DFT results

BaLaGaO4(100) (I4mm), 4.0 Å thick film; PBE; electron affinity 1.75 eV
wurtzite MgTe (P63mc), (11-20) surface, 6.9 Å film; r2SCAN+D4; electron affinity 2.76 eV
lead selenide (Cmcm), nanosheet, 1 layer thick; LDA; electron affinity 3.64 eV [experiment: PbSe (Fm-3m): electron affinity 4.2 eV]
orthorhombic GeS (Pnma), sheet, 3 layers; TPSS; electron affinity 3.45 eV [experiment: GeS (Pnma): electron affinity 4.11 eV (photoemission ionisation energy minus band gap)]